Calculated properties

Q: What does MACE-MPA-0 (machine-learned potential) give for Li6BiSb [No. 59] (2 + 2 superlattice)?
A: The volume is 18.3 Å³ per atom.

Task: estimate the DFT (PBEsol) result for CsAu [Pm-3m].
Answer: volume 35.7 Å³ per atom
Experiment gives it a volume of 38.71 Å³/atom (diffraction).

Q: What does PET-OMAD-S (machine-learned potential) give for AgAl [No. 164]?
A: The volume is 16.3 Å³ per atom.
Experimentally, AgAl (R-3m) has a volume of 17.18 Å³/atom (diffraction).

Q: What does Tersoff (force field) give for ZnO (at 8 GPa)?
A: The volume is 11.2 Å³ per atom.
In experiments on ZnO (P63mc) at ambient pressure, the volume is 11.80 Å³/atom (diffraction).

Task: estimate the DFT-LDA result for YZn5 [No. 191].
Answer: volume 15.5 Å³ per atom
Measurements on YZn5 (P6/mmm) find a volume of 17.00 Å³/atom (diffraction).

Q: What does r2SCAN meta-GGA give for GaBNP [No. 156]?
A: The volume is 11.8 Å³ per atom.

Q: What does r2SCAN meta-GGA give for delafossite ScCuO2 [R-3m]?
A: The volume is 12.8 Å³ per atom.
Measurements on ScCuO2 (R-3m) find a volume of 12.75 Å³/atom (diffraction).

Q: What does r2SCAN meta-GGA give for InAl3As4 [No. 215]?
A: The volume is 24.1 Å³ per atom.

Q: What does GFN1-xTB (tight binding) give for c-BAs?
A: The volume is 13.1 Å³ per atom.
In experiments on it, the volume is 13.63 Å³/atom (diffraction).

Q: What does optB88-vdW give for CsCl-type CaPd [Pm-3m]?
A: The volume is 21.7 Å³ per atom.

Q: What does DFT (PBEsol) give for auricupride (AuCu3) (at 8 GPa)?
A: The volume is 12.3 Å³ per atom.
As measured, AuCu3 (Pm-3m) at ambient pressure has a volume of 13.08 Å³/atom (diffraction).

Q: What does PET-OMat-S+D3(BJ) (machine-learned potential) give for GeSiC2 [No. 115]?
A: The volume is 11.1 Å³ per atom.

Q: What does DFT-LDA give for TiSiC2 [No. 156] (+1.5% uniaxial strain along [11-20])?
A: The volume is 11.4 Å³ per atom.

Task: estimate the PET-OMAD-S (machine-learned potential) result for CsCl [No. 216].
Answer: volume 56.8 Å³ per atom
When CsCl (Pm-3m) is measured, the volume is 34.84 Å³/atom (diffraction).

Q: What does DFT-LDA give for thiogallate-type CdAl2S4?
A: The volume is 21.3 Å³ per atom.
When it is measured, the volume is 22.82 Å³/atom (diffraction).

Task: estimate the r2SCAN meta-GGA result for alpha-Zr [No. 194].
Answer: volume 23.5 Å³ per atom
In the lab, Zr (P63/mmc) shows a volume of 23.28 Å³/atom (diffraction).

Q: What does DFT (PBE) give for C [Fd-3m] (+1% biaxial strain in the (001) plane)?
A: The volume is 5.8 Å³ per atom.
As measured, unstrained C (Fd-3m) has a volume of 5.67 Å³/atom (303 K, diffraction).

Q: What does DFT (PBEsol) give for B2 CaCd [Pm-3m]?
A: The volume is 26.8 Å³ per atom.

Q: What does PBE+D3(BJ) give for LiAlGe [No. 109]?
A: The volume is 20.1 Å³ per atom.
Experimentally, LiAlGe (F-43m) has a volume of 17.81 Å³/atom (293 K, diffraction).

Q: What does GFN1-xTB (tight binding) give for Ga2AlAs3 [No. 119] (+2.25% uniaxial strain along [100])?
A: The volume is 23.4 Å³ per atom.

Q: What does r2SCAN meta-GGA give for VGeSi [P4/nmm]?
A: The volume is 13.5 Å³ per atom.

Task: estimate the optB88-vdW result for rock-salt TiB [Fm-3m].
Answer: volume 11.7 Å³ per atom
In experiments on TiB (Pnma), the volume is 10.67 Å³/atom (diffraction).

Task: estimate the PET-MAD-S 1.6 (machine-learned potential) result for hcp Zn (remark: doubtful: it relaxed to a cell whose proportions differ from the given one's by over 8%).
Answer: volume 15.1 Å³ per atom
When Zn (P63/mmc) is measured, the volume is 15.21 Å³/atom (diffraction).

Q: What does LAK give for Li2PdGa [No. 216]?
A: The volume is 14.6 Å³ per atom.

Q: What does DFT (PBEsol) give for 3C-SiC (-0.5% biaxial strain in the (001) plane)?
A: The volume is 10.3 Å³ per atom.
As measured, unstrained SiC (F-43m) has a volume of 10.35 Å³/atom (diffraction).

Task: estimate the PBE+D3(BJ) result for rock-salt CaTe [No. 225] (-1% biaxial strain in the (001) plane).
Answer: volume 30.6 Å³ per atom
Experimentally, unstrained CaTe (Fm-3m) has a volume of 31.93 Å³/atom (diffraction).

Task: estimate the MEAM (force field) result for rock-salt TiC (+1.2% biaxial strain in the (001) plane).
Answer: volume 11.0 Å³ per atom
Measurements on unstrained TiC (Fm-3m) find a volume of 10.13 Å³/atom (diffraction).

Q: What does DFT (PBEsol) give for LiC [No. 71]?
A: The volume is 11.6 Å³ per atom.
In the lab, it shows a volume of 11.99 Å³/atom (diffraction).

Task: estimate the MEAM (force field) result for LiMg7 [P-6m2].
Answer: volume 22.8 Å³ per atom

Q: What does DFT (PBEsol) give for CuGeP2 [I-42d]?
A: The volume is 18.4 Å³ per atom.

Task: estimate the DFT (PBEsol) result for hexagonal CdSe.
Answer: volume 28.2 Å³ per atom
Measurements on CdSe (P63mc) find a volume of 28.05 Å³/atom (diffraction).

Task: estimate the DFT (PBE) result for hexagonal close-packed Lu.
Answer: volume 29.2 Å³ per atom
When it is measured, the volume is 29.50 Å³/atom (diffraction).